First-principles data

Calculations on Co4NiAu (P4/mmm) with MACE-MPA-0 (machine-learned potential) (remark: without LO-TO splitting) yield a highest Γ-point phonon frequency of 219 cm-1. With MACE-MPA-0 (machine-learned potential), we obtain for SrCa3Ge2O8 (Pm, #6) (remark: without LO-TO splitting) a highest Γ-point phonon frequency of 618 cm-1. Calculations on YRh2B2 (Fddd, #70) with DFT-PBEsol (remark: without LO-TO splitting) yield a highest Γ-point phonon frequency of 816 cm-1. Calculations on yttrium orthoaluminate (P3m1, #156) with DFT-PBEsol (remark: without LO-TO splitting) yield a highest Γ-point phonon frequency of 734 cm-1. Calculations on Ga3Al2N2Sb3 (R3m, #160) with DFT-PBEsol (remark: without LO-TO splitting) yield a highest Γ-point phonon frequency of 684 cm-1. With optB88-vdW, we obtain for t-selenium (+1.5% uniaxial strain along [1-100]) (remark: doubtful: it relaxed to a cell whose proportions differ from the given one's by over 8%; without LO-TO splitting) a highest Γ-point phonon frequency of 200 cm-1. Experiment gives unstrained Se (trigonal selenium, P3121) a highest zone-centre phonon of 237 cm⁻¹ (single crystal, A1, Raman). With PET-OMAD-S (machine-learned potential), we obtain for w-indium nitride (+1.5% shear strain between [1-100] and [0001]) (remark: without LO-TO splitting) a highest Γ-point phonon frequency of 554 cm-1. When InN (F-43m) is measured, the highest zone-centre phonon is 457 cm⁻¹ (film, Raman scattering). With BEEF-vdW, we obtain for ZnP2 (P63/mmc) (on the lattice of HgP2) (remark: doubtful: it relaxed to a cell whose proportions differ from the given one's by over 8%; without LO-TO splitting) a highest Γ-point phonon frequency of 512 cm-1.